First-principles data

Au4Fr4SSe3 in Imm2, P = 4.5 GPa by DFT-r2SCAN -> first-shell Se bond distance (max.) 2.425 Å, volumetric strain -17.25 %
AuZnGa in P-62m by DFT (LDA) -> average DOS within approximately ±0.2 eV of the Fermi level 0.297 states/eV per atom
AlCl6Cs2Li in Fm-3m, +2.25% (111) biaxial strain by DFT-HSE06 -> mean atomic volume 27 Å³ per atom
MoRuTi2 in Fm-3m by vdW-DF3-opt1 -> formation energy from the elements -0.4 eV atom⁻¹
Cu2HgSe2SnTe2 in Fmm2 by PET-OMAD-S (machine-learned potential) -> min. optical phonon freq. at Γ (imag. as negative) 31.44 cm^-1
MoRu2Ti3 in Cmmm by DFT-PBEsol -> mean atomic volume 14 Å³ per atom
zinc hexafluorostannate in R-3 by DFT-r2SCAN -> mean atomic volume 13 Å³ per atom; vs experiment: volume 13.55 Å³/atom (diffraction)
Al2N3P3Si2Sr2 in P1 by DFT-r2SCAN -> average high-frequency dielectric constant 6.751, long-wavelength index of refraction (isotropic average) 2.598